Task: estimate the HSE06 hybrid DFT result for ordered Sn0.25Si0.75O2 (space group C2, #5).
Answer: heat of formation -2.53 eV/atom

Task: estimate the rMS-RPBEl result for Zr2Pt3SSe9 (space group Cm, #8).
Answer: calculated direct band gap 0.895 eV

Q: What does r2SCAN+SOC give for WAsS5 (space group C2/c, #15) (keeping the WPS5 lattice)?
A: The DOS within ~0.4 eV of EF is 0.355 states/eV per atom.

Q: What does DFT (PBEsol) give for Rb2TaBr6 (space group Fm-3m, #225)?
A: The lowest optical-branch frequency at the BZ center (negative for an imaginary mode) is 22.01 1/cm.

Q: What does DFT-LDA give for Au6InSn (space group Cmmm, #65)?
A: The mean atomic volume is 18.0 Å³/atom.

Q: What does PBEsol0 give for Sr2ScAuO6 (space group Fm-3m, #225) (under 6 GPa pressure)?
A: The calculated direct band gap is 4.114 eV.

Task: estimate the DFT (PBEsol) result for In2Ga4AlSb7 (space group R3m).
Answer: mean atomic volume 30.4 Å³/atom

Task: estimate the DFT (PBEsol) result for MnFe5Pt6 (space group Cmmm, #65) (remark: not the ground state).
Answer: heat of formation -0.20 eV/atom

Q: What does r2SCAN meta-GGA give for Ba2LaTaO6 (space group R-3, #148) (-0.5% (11-20) biaxial strain) (remark: doubtful: the cells may differ in a second way, such as a distortion that only some of them made, so their differences needn't come from the stated change)?
A: The calculated bandgap is 4.14 eV.

Task: estimate the DFT (PBEsol) result for Li7NbO6 (space group R3, #146).
Answer: electron band mass 2.51 mₑ

Q: What does HSE06 hybrid DFT give for Hf2FePtSb2 (space group I-42d, #122) (+1.2% (001) biaxial strain)?
A: The mean atomic volume is 20.0 Å³/atom.

Q: What does HSE06+D3 give for LaClAt2 (space group R3m, #160) (+2% (0001) biaxial strain)?
A: The electron band mass is 0.76 mₑ.

Q: What does HSE06 hybrid DFT give for Mg2C (space group Fm-3m)?
A: The electron band mass is 0.26 mₑ.

Task: estimate the HSE06 hybrid DFT result for Ba4Hf3O10 (space group I4/mmm, #139) (uniaxial [001] strain of -3%) (remark: doubtful: two programs disagree under PBEsol).
Answer: elastic strain energy 10.93 meV/atom

Task: estimate the DFT-LDA result for CrFe4Rh (space group F-43m) (remark: doubtful).
Answer: calculated bandgap 0.00 eV

Task: estimate the DFT-LDA result for CoAuSn2 (space group P-3m1, #164).
Answer: DOS within ~0.2 eV of EF 0.572 states/eV per atom and average vF 6.148 10⁵ m/s

Q: What does r2SCAN meta-GGA give for Y3NbO7 (space group Cmcm, #63) (+2.4% (001) biaxial strain) (remark: doubtful)?
A: The electron band mass is 1.45 mₑ.

Task: estimate the r2SCAN meta-GGA result for BaCdAsF (space group P4/nmm).
Answer: heat of formation -2.10 eV/atom

Task: estimate the PET-OMAD-S (machine-learned potential) result for Mo3Se5Te (space group Cm, #8) (remark: doubtful: it includes the strain energy of another functional's geometry).
Answer: heat of formation -0.62 eV/atom

Task: estimate the GAM result for Cd2Si2PAs3 (space group Cm, #8) (ordering with P1 symmetry, 50% of pairs unlike) (remark: doubtful: it includes the strain energy of another functional's geometry).
Answer: heat of formation 0.06 eV/atom

Task: estimate the r2SCAN meta-GGA result for Si13C (space group Imm2, #44).
Answer: lattice parameter a 3.732 Å, b 26.30 Å, lattice constant c 5.275 Å, ρ 2.419 g/cm³ and mean distance to the closest neighbouring atom 2.224 Å

Q: What does MACE-MPA-0 (machine-learned potential) give for Mn2Co3Sn (space group P-3m1)?
A: The Hill-averaged shear modulus GH is 83.75 GPa, the aggregate Young's modulus Y (VRH) is 215.6 GPa, the C11 is 301.8 GPa, the C12 is 105.9 GPa, the C13 is 93.43 GPa and the C33 is 329.5 GPa.

Q: What does MACE-MPA-0 (machine-learned potential) give for Cd2Hg2ZnTe5 (space group I-4m2, #119) (remark: without LO-TO splitting)?
A: The top zone-centre optical mode is 158 1/cm.

Task: estimate the r2SCAN meta-GGA result for cesium metaniobate (space group R3m, #160) (remark: doubtful: the cell is unstable against strain in DFT).
Answer: C11 144.0 GPa, C12 41.41 GPa, C13 9.99 GPa, C33 152.0 GPa and C44 6.66 GPa

Task: estimate the PET-OMat-S (machine-learned potential) result for LaZnGa (space group C2/m, #12).
Answer: heat of formation -0.56 eV/atom

Q: What does DFT (PBEsol) give for Ir2CoAl4 (space group P4/mmm, #123) (keeping the Cu2CoAl4 lattice)?
A: The bulk modulus B is 223 GPa.

Task: estimate the HSE06+D3 result for Bi3S3O2 (space group I4/mmm, #139) (under 3 GPa pressure).
Answer: lattice parameter a 3.884 Å, lattice constant c 41.62 Å, ρ 7.988 g/cm³, mean distance to the closest neighbouring atom 2.375 Å, shortest bond length from O to its first coordination sphere 2.313 Å and longest O bond length in the first coordination shell 2.314 Å
In the lab, Bi3S3O2 (I4/mmm) at ambient pressure shows a = 3.967, c = 41.285 Å (diffraction).

Q: What does SCAN+rVV10 give for cubic perovskite BaNbO3?
A: The mean atomic volume is 13.7 Å³/atom.
In experiments on it, the volume is 13.18 Å³/atom (diffraction).

Task: estimate the rev-vdW-DF2 result for In3AlNSb3 (space group P3m1).
Answer: DOS within ~0.2 eV of EF 0.190 states/eV per atom

Task: estimate the evGW0@r2SCAN result for PbSrTi2O6 (space group I-42m) (at 4 GPa).
Answer: calculated bandgap 3.68 eV
As measured, Pb0.5Sr0.5TiO3 (alloy) has an optical gap of 3.55 eV (film).

Q: What does DFT (PBEsol) give for Cs2PuO2Br4 (space group C2/m, #12)?
A: The heat of formation is -2.03 eV/atom.

Q: What does rVV10 give for C6H14P4O4Te2 (space group P-1, #2) (-1.2% (001) biaxial strain)?
A: The lattice parameter a is 5.860 Å, the b is 7.513 Å, the lattice constant c is 10.14 Å, the ρ is 2.175 g/cm³, the mean distance to the closest neighbouring atom is 1.370 Å and the shortest bond length from Te to its first coordination sphere is 2.050 Å.